We ran PBEsol on the (100) surface of HfNiSi2 [Pmn21] (3.8 Å film) and found that its γ_surf is 1.71 J m-2.
When a (100)-oriented orthorhombic PtNiGe surface [Pmmn] (4.2 Å thick) is calculated with PBEsol, the mean NN distance is 2.358 Å, the film thickness (nucleus to nucleus) is 3.337 Å and the smallest interatomic separation is 2.295 Å.
When a (100)-oriented monoclinic PdNiSi₂ surface [P2₁] (4.5 Å thick) is calculated with MACE-MPA-0 (machine-learned potential), the γ_surf is 0.88 J m-2.
When a (0001) film of Ni (about 8 Å thick) is calculated with PBE, the mean density of states in a window of roughly ±0.2 eV centred on EF is 1.899 states/eV per atom, the electron spin polarization in an energy window around EF is -82.67 % and the max. atomic spin moment ms is 0.722 μ_B.
We ran PET-OMAD-S (machine-learned potential) on a (112̄0)-oriented trigonal ordered Sc₀.₅Al₀.₅N surface [P3m1] (8.3 Å thick) and found that its γ_surf is 1.52 J m-2.
When TiTa2AlC2 [P3m1] is calculated with PBEsol, the mean density of states in a window of roughly ±0.4 eV centred on EF is 0.332 states/eV per atom.
We ran PBEsol on a substitutional silver impurity at the zinc site in monoclinic Mg₅Zn [P2/m] (1 out of 4) and found that its mean density of states in a window of roughly ±0.4 eV centred on EF is 0.363 states/eV per atom.
When orthorhombic ordered Mg₀.₅Zn₀.₅ [Pmma] is calculated with r2SCAN, the mean density of states in a window of roughly ±0.4 eV centred on EF is 0.262 states/eV per atom.
We ran PBEsol on tetragonal Ac₄O₄BrCl₃ [I4mm] and found that its bulk elastic modulus is 70 GPa.
When a (001)-oriented tetragonal ZrAgGe surface [I4/mmm] (7.2 Å thick) is calculated with PBE (remark: doubtful: it includes the strain energy of another functional's geometry), the γ_surf is 1.33 J m-2.
We ran HSE06@PBE on Cd2ZnS2Se [I-4m2] and found that its calculated E_gap is 1.98 eV.
When a (112̄0)-oriented rhombohedral In₄AlPAs₄ surface [R3m] (4.3 Å thick) is calculated with PET-MAD-S 1.6 (machine-learned potential), the γ_surf is 0.53 J m-2.
We ran SevenNet-0 (machine-learned potential) on the neutral carbon vacancy (site 2 of 3) in monoclinic ordered Ta₀.₆Nb₀.₄C [C2/m] (pure-element reservoirs, 30-atom supercell) and found that its energy of formation is 0.56 eV.
We ran PBEsol on a (010)-oriented monoclinic TiVO₄ surface [Pc] (4.6 Å thick) and found that its γ_surf is 0.81 J m-2.
We ran vdW-DF-C09 on a substitutional sulfur impurity at the nitrogen site (site 3 of 8) in monoclinic Zr₃Ti₄NbN₈ [Pm] (dopant: S, 6.25%) and found that its mean density of states in a window of roughly ±0.4 eV centred on EF is 0.385 states/eV per atom.
When a (111)-oriented cubic Mg₂Si surface [Fm3̄m] (18.3 Å thick) is calculated with PBEsol, the electron affinity is 2.99 eV.
We ran PBEsol on the neutral aluminum vacancy (next to 6 Al and 6 Ti) in orthorhombic TiAl₂ [Cmcm] (cell size N_atoms = 36) and found that its average outward breathing displacement of the defect's nearest neighbours is -0.005 Å and its largest displacement of a host atom is 0.029 Å.
We ran PET-OMAD-S (machine-learned potential) on the neutral tungsten vacancy (site 1 of 2) in hexagonal WN [P6₃/mmc] (supercell of 32 atoms, under tungsten-rich conditions) and found that its energy of formation is -1.07 eV.
We ran PBE on a (110)-oriented cubic Mg₂AgZn surface [Fm3̄m] (7.0 Å thick) and found that its γ_surf is 0.75 J m-2.
We ran LDA on the (11-20) surface of NiAs-type CrSb [P63/mmc] (8.0 Å film) and found that its net magnetic moment μ is 1.40 μB per atom.
We ran SevenNet-0 (machine-learned potential) on monoclinic TaNb₃V₂C₆ [C2/m] and found that its volume per atom is 10.6 Å^3/atom.
We ran PBEsol+D3 on a free-standing 2D crystal of orthorhombic Sb₂Se₃ [Pnma] (2 ML) and found that its electron effective mass m* is 0.19 m₀.
When a (100)-oriented tetragonal CaMnBi₂ surface [P4/nmm] (4.5 Å thick) is calculated with r2SCAN (remark: not the ground state), the net magnetic moment μ is 1.07 μB per atom.
We ran GLLB-SC on GeSn2N4 [I-42d] (remark: doubtful) and found that its hole conductivity effective mass (directional harmonic mean) is 1.587 m₀.
When the (001) surface of WMo2 [Cmcm] (11.1 Å film) is calculated with LDA (remark: doubtful: it includes the strain energy of another functional's geometry), the γ_surf is 3.52 J m-2.
When a neutral native selenium interstitial in monoclinic W₃MoSe₄Te₄ [Cm] (cell size N_atoms = 24) is calculated with HSEsol, the max. atomic spin moment ms is 0.000 μ_B.
We ran PBE on the (010) surface of orthorhombic PtSi [Pnma] (3.6 Å film) (remark: doubtful: it includes the strain energy of another functional's geometry) and found that its γ_surf is 1.18 J m-2.
When a free-standing 2D crystal of tetragonal WV₂MoO₁₀ [P4̄] (2 ML) is calculated with PBE, the ionisation energy is 5.86 eV.
When a (112̄0)-oriented rhombohedral ordered Sn₀.₅Ge₀.₂₅Si₀.₂₅ surface [R3m] (H-terminated 8.5 Å slab) is calculated with AM05, the electron affinity is 3.52 eV.
We ran r2SCAN+D4 on tetragonal ordered Zn₀.₅Cd₀.₅O [P4/mmm] and found that its volume per atom is 11.5 Å^3/atom.
When the neutral arsenic vacancy in tetragonal ordered InP₀.₅As₀.₅ [P4̄m2] (cell size N_atoms = 32) is calculated with HSE06, the max. atomic spin moment ms is 0.054 μ_B.
When a (110)-oriented zincblende GaP surface [F4̄3m] (7.7 Å thick) is calculated with PBEsol, the ionisation energy is 5.35 eV. In the lab, it shows an ionisation energy of 5.95 eV ((110) face).